formula; space group; case; theory; volume [Å³ per atom]; measured
In2GaAl2Sb5; Imm2; -; DFT-PBE; 32.5; -
In2Ga2P3Sb; Amm2; -; DFT (LDA); 24.2; -
CdHgBr2I2; P-4m2; -3% biaxial strain in the (001) plane; PBE+D3(BJ); 36.0; -
Sn2BiTaO6; Amm2; -; MACE-MPA-0 (machine-learned potential); 17.6; -
CaCo2P2; I4/mmm; -; MACE-MPA-0 (machine-learned potential); 14.0; -
titanium nitride (TiN); P63/mmc; -1% [11-20] uniaxial strain; GFN1-xTB (tight binding); 9.8; unstrained TiN (Fm-3m): volume = 9.49 Å³/atom (diffraction)
potassium tetrafluoroaluminate (KAlF4); I-4m2; -; DFT-PBEsol; 15.4; KAlF4 (P4/mbm): volume = 13.05 Å³/atom (diffraction)
CoPd2Si6; Immm; -; DFT-PBEsol; 14.5; -
Sc5In2N7; Immm; Immm configuration, 29% heteroatomic pairs; PET-MAD-S 1.6 (machine-learned potential); 11.6; -
NiSi2; Fm-3m; at 3 GPa; GFN1-xTB (tight binding); 14.5; NiSi2 (Fm-3m) at ambient pressure: volume = 13.17 Å³/atom (diffraction)
YScPb; I4/mmm; -; DFT (LDA); 25.2; -
silver lead pyrophosphate (Ag2PbP2O7); P-1; -3% [100] uniaxial strain; SevenNet-l3i5 (machine-learned potential); 14.7; unstrained Ag2PbP2O7 (P-1): volume = 14.17 Å³/atom (diffraction)